DFT results

formula; symmetry; method; remark; result; experiment
OsOF5 (osmium(VII) oxide pentafluoride); Pnma; r2SCAN+rVV10; the magnetic order is undecided; "largest atomic moment 0.36 μB; magnetisation 0.13 T; lead of parallel spins over the best other order 0.0 meV per magnetic atom"; -
CeMgAg2; Fm-3m; PBE; -; "largest atomic moment 0.81 μB; magnetisation 0.00 T; size of the spin polarisation at Fermi level 0.0 %; lead of parallel spins over the best other order -8 meV per magnetic atom"; -
MnPd2O6; P-31m; r2SCAN+U; the magnetic order is undecided; "largest atomic moment 2.72 μB; magnetisation 0.33 T; lead of parallel spins over the best other order 0.3 meV per magnetic atom"; -
RbTiCl4; Cmcm; r2SCAN+U+rVV10; -; "largest atomic moment 0.82 μB; magnetisation 0.00 T; lead of parallel spins over the best other order -15 meV per magnetic atom"; -
BaMnOS; Cmcm; r2SCAN+rVV10; -; "largest atomic moment 3.66 μB; magnetisation 0.00 T; lead of parallel spins over the best other order -189.7 meV per magnetic atom"; -
Gd2FeIr3Si4; P-4m2; r2SCAN; -; "largest atomic moment 7.09 μB; magnetisation 0.00 T; size of the spin polarisation at Fermi level 0.0 %; lead of parallel spins over the best other order -15 meV per magnetic atom"; -
RbFeF4 (rubidium iron tetrafluoride); Pbcn; r2SCAN+U; -; "largest atomic moment 4.03 μB; magnetisation 0.00 T; lead of parallel spins over the best other order -84.3 meV per magnetic atom"; -
Fe3O4 (triiron tetraoxide); I41/amd; r2SCAN+U; -; "largest atomic moment 4.00 μB; magnetisation 0.91 T; lead of parallel spins over the best other order -104 meV per magnetic atom"; "Fe3O4 (Fd-3m): ordered moment = 3.82 μB (single crystal, for Fe, 298 K, A (tetrahedral) site, 1.2% Ti, room temperature uncertain); Fe3O4 (inverse spinel, Fd-3m): saturation magnetisation = 0.603 T (saturation)"
La2MnVO6; C2/m; r2SCAN+U; the magnetic order is undecided; "largest atomic moment 4.10 μB; magnetisation 0.00 T; lead of parallel spins over the best other order -1 meV per magnetic atom"; -
LiNiO2 (lithium nickel dioxide); C2/m; r2SCAN+U+rVV10; -; "largest atomic moment 1.19 μB; magnetisation 0.36 T; size of the spin polarisation at Fermi level 100 %; lead of parallel spins over the best other order 12 meV per magnetic atom"; -
Ti3Cu4; I4/mmm; r2SCAN; the magnetic order is undecided; "largest atomic moment 0.38 μB; magnetisation 0.00 T; size of the spin polarisation at Fermi level 0.0 %; lead of parallel spins over the best other order -2 meV per magnetic atom"; ordered moment = 0.17 μB (single crystal, for Ti, 5 K, single-crystal neutron diffraction)
CaMoF6; P42/mcm; r2SCAN+U; -; "largest atomic moment 1.12 μB; magnetisation 0.00 T; lead of parallel spins over the best other order -2 meV per magnetic atom"; -
Na2Fe3Cl8; R3m; PBE; -; "largest atomic moment 3.46 μB; magnetisation 0.00 T; lead of parallel spins over the best other order -3 meV per magnetic atom"; -
Co2MnSi; Pm-3m; PBE; -; "largest atomic moment 3.30 μB; magnetisation 1.30 T; size of the spin polarisation at Fermi level 100 %; lead of parallel spins over the best other order 16 meV per magnetic atom"; "Co2MnSi (Heusler, Fm-3m): ordered moment = 3.57 μB (for Mn); Co2MnSi (full Heusler, Fm-3m): saturation magnetisation = 1.27 T"
LiMn2Sn2S8; C2; r2SCAN; the magnetic order is undecided; "largest atomic moment 3.57 μB; magnetisation 0.13 T; size of the spin polarisation at Fermi level 63 %; lead of parallel spins over the best other order -9.9 meV per magnetic atom"; -
Na2FeOS; P4/mmm; r2SCAN; -; "largest atomic moment 3.01 μB; magnetisation 0.00 T"; -
Na2CrF4; P21/c; r2SCAN; the magnetic order is undecided; "largest atomic moment 3.06 μB; magnetisation 0.53 T; lead of parallel spins over the best other order 1 meV per magnetic atom"; -
LiCrMo2O8; C2/m; r2SCAN+U; -; "largest atomic moment 2.39 μB; magnetisation 0.00 T; lead of parallel spins over the best other order -1 meV per magnetic atom"; LiCrMo2O8 (P-1): ordered moment = 2.3 μB (for Cr, low-temperature neutron diffraction)
RbMnCrS2; I-4m2; r2SCAN; -; "largest atomic moment 4.40 μB; magnetisation 0.95 T"; -
ZnFeSiO4; Imma; r2SCAN+U; -; "largest atomic moment 3.49 μB; magnetisation 0.00 T; lead of parallel spins over the best other order -12 meV per magnetic atom"; -
KIr(PO4)2; C2/m; r2SCAN; -; "largest atomic moment 0.71 μB; magnetisation 0.00 T; lead of parallel spins over the best other order -70 meV per magnetic atom"; -
Li2FeCrO4; P2/m; r2SCAN+U; -; "largest atomic moment 3.97 μB; magnetisation 0.00 T; lead of parallel spins over the best other order -46.2 meV per magnetic atom"; -
Gd2NCl3; C2/c; PBE; -; "largest atomic moment 6.77 μB; magnetisation 0.00 T; lead of parallel spins over the best other order -4 meV per magnetic atom"; -
Cu2Cr4Te3Se3; P31m; r2SCAN+rVV10; -; "largest atomic moment 3.61 μB; magnetisation 0.68 T; size of the spin polarisation at Fermi level 100 %; lead of parallel spins over the best other order 26 meV per magnetic atom"; -